InAl2As3 (P3m1)
functional: optB86b-vdW
computed band gap: 0.82 eV

Na2H3CO4F (P2_1/m), +2% biaxial strain parallel to (010)
functional: r2SCAN meta-GGA
computed band gap: 5.82 eV

wurtzite GaAs (P6_3mc)
functional: DFT (PBE)
remark: doubtful: the gap is so narrow that the bands may be crossed or inverted
computed band gap: 0.14 eV
lab value: GaAs (cubic, F-43m): band gap = 1.4 eV (298 K)

AlW2Mo3 (Pm), +2% biaxial strain parallel to (100)
functional: r2SCAN meta-GGA
computed band gap: 0.00 eV

W2MoSi6 (Fmmm), uniaxial [001] strain of +1.5%
functional: DFT (PBE)
computed band gap: 0.00 eV

ScN (P6_3/mmc), -1.5% biaxial strain parallel to (0001)
functional: GW (G₀W₀@PBE)
computed band gap: 1.44 eV
lab value: unstrained ScN (Fm-3m): band gap = 0.9 eV

ordered W0.25Mo0.75S2 (Pmm2), +1.5% (010) biaxial strain, out-of-plane dimension fixed
functional: GFN1-xTB (tight binding)
remark: doubtful: it relaxed to a cell whose proportions differ from the given one's by over 8%
computed band gap: 0.79 eV

ordered CdS0.5Se0.5 (P3m1)
functional: PBE0@PBE
computed band gap: 2.13 eV

Ta6AlSi (Pm-3)
functional: r2SCAN meta-GGA
computed band gap: 0.00 eV

L10 MgIn, -2% biaxial strain parallel to (110)
functional: DFT (PBE)
computed band gap: 0.00 eV

4H-SnS2
functional: GW (G₀W₀@LDA)
computed band gap: 1.90 eV
lab value: band gap = 2.22 eV (4-layer polytype, optical absorption)

PbGe3 (Cmcm)
functional: DFT-LDA
computed band gap: 0.00 eV

Ga6P5As (P3m1)
functional: r2SCAN meta-GGA
computed band gap: 1.29 eV

ordered Cs0.5K0.5Cr2As2 (C2/m), external pressure of 2 GPa
functional: DFT-LDA
computed band gap: 0.00 eV

rutile-type VF2, -0.5% biaxial strain parallel to (001)
functional: r²SCAN0
computed band gap: 4.29 eV

Bi2S3, 2D slab, both in-plane lattice constants changed by -1%
functional: HSE06 hybrid DFT
computed band gap: 2.27 eV

K2HfF6 (C2/c), -1% biaxial strain parallel to (001)
functional: DFT (PBEsol)
computed band gap: 6.57 eV

tetragonal perovskite PbTiO3
functional: HSEsol
computed band gap: 2.83 eV

GaAlO3 (Cm), uniaxial [001] strain of -0.8%
functional: HSEsol
computed band gap: 4.97 eV
lab value: GaAlO3 (alloy, R-3c): band gap = 6.45 eV (film, XPS energy-loss onset)

zinc blende InP (F-43m), -1% biaxial strain parallel to (001)
functional: GW (G₀W₀@PBE)
computed band gap: 0.92 eV
lab value: unstrained InP (zincblende, F-43m): band gap = 1.42 eV (direct)

MgAl2SiO6 (P-6m2)
functional: r2SCAN meta-GGA
computed band gap: 1.98 eV

Ga2AlN3 (P3m1), -1.2% biaxial strain parallel to (10-10)
functional: HSE06@PBE
computed band gap: 3.54 eV
lab value: Ga2AlN3 (alloy, P63mc): band gap = 4.09 eV (film, photoluminescence peak)

δ-AuSn, uniaxial [1-100] strain of -2%
functional: MS2
computed band gap: 0.00 eV
lab value: unstrained AuSn (B8_1, P63/mmc): band gap = 0 eV (a metal, no gap)

IrAl3 (R-3m), -0.8% uniaxial strain along [1-100]
functional: DFT-LDA
computed band gap: 0.00 eV